{"compound": "trigonal CSi3 (11-20)", "space_group": "P3m1", "system": "3.4 Å thick layer", "method": "PBE", "surface energy per unit area [J m⁻²]": 0.55}
{"compound": "tetragonal CaMn2Ge2 (100)", "space_group": "I4/mmm", "system": "5.9 Å thick layer", "method": "PBE", "remark": "doubtful: it includes the strain energy of another functional's geometry", "surface energy per unit area [J m⁻²]": 1.52}
{"compound": "zirconium silicate (ZrSiO4)", "system": "thin film exposing the (001) face, thickness of about 8 Å, with substitution of the outermost O by S", "method": "HSE06@PBE", "ionization potential (IP) [eV]": 6.48}
{"compound": "trigonal Rh3Si2", "space_group": "P-3m1", "system": "neutral Rh vacancy (11-fold site), periodic cell with 30 atoms", "method": "PBEsol", "density of states within about 0.4 eV of the Fermi energy [states/eV per atom]": 0.289}
{"compound": "orthorhombic tantalum pentoxide (Ta2O5)", "space_group": "Pmmn", "system": "(010) surface plane, 19.5 Å thick layer", "method": "PBE0@PBE", "computed minimum direct energy gap [eV]": 4.542, "observed": "bulk Ta2O5 (Amm2): band gap = 4.0 eV (powder, diffuse reflectance)"}
{"compound": "brizziite (sodium antimonate)", "system": "(10-11) surface plane, 18.0 Å thick layer", "method": "PBE", "EA [eV]": 4.55}
{"compound": "α-molybdenum diboride (11-20)", "space_group": "P6/mmm", "system": "4.5 Å thick layer", "method": "rev-vdW-DF2", "density of states within about 0.2 eV of the Fermi energy [states/eV per atom]": 0.589}
{"compound": "orthorhombic ordered WGe0.5Si1.5", "space_group": "Cmmm", "system": "neutral Si vacancy (next to 2 Ge, 3 Si and 5 W), periodic cell with 24 atoms", "method": "PBE", "density of states within about 0.4 eV of the Fermi energy [states/eV per atom]": 0.332}
{"compound": "hexagonal YMn6SnGe5", "space_group": "P-6m2", "method": "PBEsol", "density of states within about 0.4 eV of the Fermi energy [states/eV per atom]": 0.572, "spin polarization ratio near the Fermi energy [%]": 6.91, "highest spin moment of any atom [Bohr magnetons]": 2.045}
{"compound": "monoclinic ordered Si0.5Ge0.5", "space_group": "Cm", "system": "neutral Si vacancy (site 5 of 5), 30-atom host supercell, Ge-rich regime", "method": "r2SCAN", "remark": "doubtful: it includes the strain energy of another functional's geometry", "E_f [eV]": 3.86}
{"compound": "tetragonal aluminum niobate (AlNbO4)", "space_group": "I-4m2", "method": "HSE03", "computed widest DOS gap near the Fermi level EF [eV]": 2.795, "computed energy gap between occupied and unoccupied states [eV]": 2.795}
{"compound": "Sc2InN3", "space_group": "P-3m1", "system": "(10-10) surface, 11.1 Å film", "method": "HSE06+D3(BJ)-ATM", "computed minimum direct energy gap [eV]": 0.895}